According to GGA-PBEsol, rhombohedral InGa2AlO6 [R3] (-3% uniaxial strain along [1-100]) has a computed smallest direct gap of 2.830 eV. According to GGA-PBEsol, triclinic Li2ZnTiH8 [P-1] (at 5 GPa) has a computed smallest direct gap of 1.108 eV. Experiment gives MoO3 (orthorhombic alpha-MoO3, Pnma) a smallest direct gap of 3.2 eV (nanostructure, diffuse reflectance spectroscopy). At the rev-vdW-DF2 level, molybdite (molybdenum trioxide) (+1.8% shear strain between [010] and [100]) shows a computed smallest direct gap of 2.632 eV. According to HSE06@PBE, monoclinic HgZn7SeTe7 [Pm] (+1% uniaxial strain along [001]) has a computed smallest direct gap of 1.256 eV. At the PBE+D3(BJ) level, W4Se5Te3 [P3m1] (-0.75% uniaxial strain along [1-100]) shows a computed smallest direct gap of 0.629 eV. At the PBE+D3 level, Cs2FCl [R-3m] shows a computed smallest direct gap of 4.834 eV. According to HSE06@PBE, a 2D slab of Sb2OTe2 (-0.75% biaxial strain in its plane) has a computed smallest direct gap of 1.542 eV. At the HSEsol level, La2ScAlO6 [P4/mmm] shows a computed smallest direct gap of 4.284 eV. As measured, unstrained In2O3 (cubic bixbyite, Ia-3) has a band gap of 2.7 eV (single crystal, photoemission). At the HSE06@PBE level, rhombohedral indium oxide [R-3] (+3.6% shear strain between [0001] and [11-20]) shows a computed smallest direct gap of 2.644 eV. When unstrained Li3VO4 (Pmn21) is measured, the optical gap is 3.87 eV (single crystal, UV-visible transmission edge). At the B3LYP level, orthorhombic lithium orthovanadate [Pnma] (+1.5% uniaxial strain along [001]) shows a computed smallest direct gap of 5.793 eV. According to GGA-PBE, monoclinic ZnCdSn4O6 [Cm] (+0.75% biaxial strain in the (010) plane) has a computed smallest direct gap of 1.430 eV. In the lab, unstrained HfO2 (phase not stated) shows a smallest direct gap of 5.9 eV. According to GGA-PBEsol, orthorhombic-I HfO2 [Pbca] (-0.8% biaxial strain in the (100) plane) has a computed smallest direct gap of 3.991 eV.